Simulation summary

Compound & Space group & Functional & Result & experiment \\
\hline
cubic Fe$_2$TiSi & Fm$\bar{3}$m & first-order quasi-harmonic phonons in HSE06 (with r2SCAN's k-mesh correction) & mean atomic volume at 300 K from the HSE06 hybrid functional with lattice vibrations included 11.19 Å³ per atom; proportion of the positive thermal expansion contribution cancelled by negative-Grüneisen phonons at 300 K in HSE06 0.00 % & - \\
CaLaMgTaO6 & Pc & first-order quasi-harmonic phonons in HSE06 (with r2SCAN's k-mesh correction) & mean atomic volume at 300 K from the HSE06 hybrid functional with lattice vibrations included 12.47 Å³ per atom; proportion of the positive thermal expansion contribution cancelled by negative-Grüneisen phonons at 300 K in HSE06 0.00 % & - \\
tetragonal Ti$_2$Si & I4/mcm & first-order quasi-harmonic phonons in HSE06 (with r2SCAN's k-mesh correction) & mean atomic volume at 300 K from the HSE06 hybrid functional with lattice vibrations included 15.40 Å³ per atom; proportion of the positive thermal expansion contribution cancelled by negative-Grüneisen phonons at 300 K in HSE06 0.00 % & - \\
scheelite hafnium germanate & - & first-order quasi-harmonic phonons in HSE06 (with r2SCAN's k-mesh correction) & mean atomic volume at 300 K from the HSE06 hybrid functional with lattice vibrations included 10.40 Å³ per atom; proportion of the positive thermal expansion contribution cancelled by negative-Grüneisen phonons at 300 K in HSE06 0.00 % & volume = 10.34 Å³/atom (diffraction) \\
chalcopyrite copper aluminum ditelluride & - & first-order quasi-harmonic phonons in HSE06 (with r2SCAN's k-mesh correction) & mean atomic volume at 300 K from the HSE06 hybrid functional with lattice vibrations included 27.95 Å³ per atom; proportion of the positive thermal expansion contribution cancelled by negative-Grüneisen phonons at 300 K in HSE06 7 % & - \\
rhombohedral Y$_3$InO$_6$ & R$\bar{3}$ & first-order quasi-harmonic phonons in HSE06 (with r2SCAN's k-mesh correction) & mean atomic volume at 300 K from the HSE06 hybrid functional with lattice vibrations included 14.53 Å³ per atom; proportion of the positive thermal expansion contribution cancelled by negative-Grüneisen phonons at 300 K in HSE06 2 % & - \\
defect chalcopyrite zinc thiogallate & - & first-order quasi-harmonic phonons in HSE06 (with r2SCAN's k-mesh correction) & mean atomic volume at 300 K from the HSE06 hybrid functional with lattice vibrations included 21.47 Å³ per atom; proportion of the positive thermal expansion contribution cancelled by negative-Grüneisen phonons at 300 K in HSE06 2 % & - \\
AlSiCN & Pmn21 & first-order quasi-harmonic phonons in HSE06 (with r2SCAN's k-mesh correction) & mean atomic volume at 300 K from the HSE06 hybrid functional with lattice vibrations included 10.44 Å³ per atom; proportion of the positive thermal expansion contribution cancelled by negative-Grüneisen phonons at 300 K in HSE06 1 % & - \\
Cu2InBSe4 & I-42m & hybrid HSE06, at 300 K with vibrations & mean atomic volume at 300 K from the HSE06 hybrid functional with lattice vibrations included 20.80 Å³ per atom & - \\
La4Bi3 & I-43d & hybrid HSE06, at 300 K with vibrations & mean atomic volume at 300 K from the HSE06 hybrid functional with lattice vibrations included 34.85 Å³ per atom & - \\
orthorhombic HfZr$_2$C$_3$ & Immm & first-order quasi-harmonic phonons in HSE06 (with r2SCAN's k-mesh correction) & mean atomic volume at 300 K from the HSE06 hybrid functional with lattice vibrations included 12.87 Å³ per atom; proportion of the positive thermal expansion contribution cancelled by negative-Grüneisen phonons at 300 K in HSE06 0.00 % & - \\
gamma-dicalcium silicate & Pnma & first-order quasi-harmonic phonons in HSE06 (with r2SCAN's k-mesh correction) & mean atomic volume at 300 K from the HSE06 hybrid functional with lattice vibrations included 13.95 Å³ per atom; proportion of the positive thermal expansion contribution cancelled by negative-Grüneisen phonons at 300 K in HSE06 4 % & volume = 14.02 Å³/atom (diffraction) \\
cubic FeN (iron mononitride) & F$\bar{4}$3m & hybrid HSE06, at 300 K with vibrations & mean atomic volume at 300 K from the HSE06 hybrid functional with lattice vibrations included 11.42 Å³ per atom & volume = 9.99 Å³/atom (diffraction) \\
orthorhombic CuInSnSe$_4$ & Imma & hybrid HSE06, at 300 K with vibrations & mean atomic volume at 300 K from the HSE06 hybrid functional with lattice vibrations included 24.62 Å³ per atom & - \\
cubic GeSi$_7$ & P$\bar{4}$3m & first-order quasi-harmonic phonons in HSE06 (with r2SCAN's k-mesh correction) & mean atomic volume at 300 K from the HSE06 hybrid functional with lattice vibrations included 20.55 Å³ per atom; proportion of the positive thermal expansion contribution cancelled by negative-Grüneisen phonons at 300 K in HSE06 23 % & - \\
tetragonal CuHg$_2$AlS$_4$ & I$\bar{4}$ & first-order quasi-harmonic phonons in HSE06 (with r2SCAN's k-mesh correction) & mean atomic volume at 300 K from the HSE06 hybrid functional with lattice vibrations included 22.17 Å³ per atom; proportion of the positive thermal expansion contribution cancelled by negative-Grüneisen phonons at 300 K in HSE06 6 % & - \\
rhombohedral MgHfO$_3$ (magnesium hafnate) & R3c & first-order quasi-harmonic phonons in HSE06 (with r2SCAN's k-mesh correction) & mean atomic volume at 300 K from the HSE06 hybrid functional with lattice vibrations included 11.50 Å³ per atom; proportion of the positive thermal expansion contribution cancelled by negative-Grüneisen phonons at 300 K in HSE06 0.00 % & - \\
tetragonal InO (indium monoxide) & I4/mmm & first-order quasi-harmonic phonons in HSE06 (with r2SCAN's k-mesh correction) & mean atomic volume at 300 K from the HSE06 hybrid functional with lattice vibrations included 18.34 Å³ per atom; proportion of the positive thermal expansion contribution cancelled by negative-Grüneisen phonons at 300 K in HSE06 7 % & - \\
orthorhombic Dy$_3$GaS$_6$ & Cmc2$_1$ & first-order quasi-harmonic phonons in HSE06 (with r2SCAN's k-mesh correction) & mean atomic volume at 300 K from the HSE06 hybrid functional with lattice vibrations included 23.02 Å³ per atom; proportion of the positive thermal expansion contribution cancelled by negative-Grüneisen phonons at 300 K in HSE06 0.00 % & - \\
CaNi2Al & P63/mmc & first-order quasi-harmonic phonons in HSE06 (with r2SCAN's k-mesh correction) & mean atomic volume at 300 K from the HSE06 hybrid functional with lattice vibrations included 18.17 Å³ per atom; proportion of the positive thermal expansion contribution cancelled by negative-Grüneisen phonons at 300 K in HSE06 1 % & - \\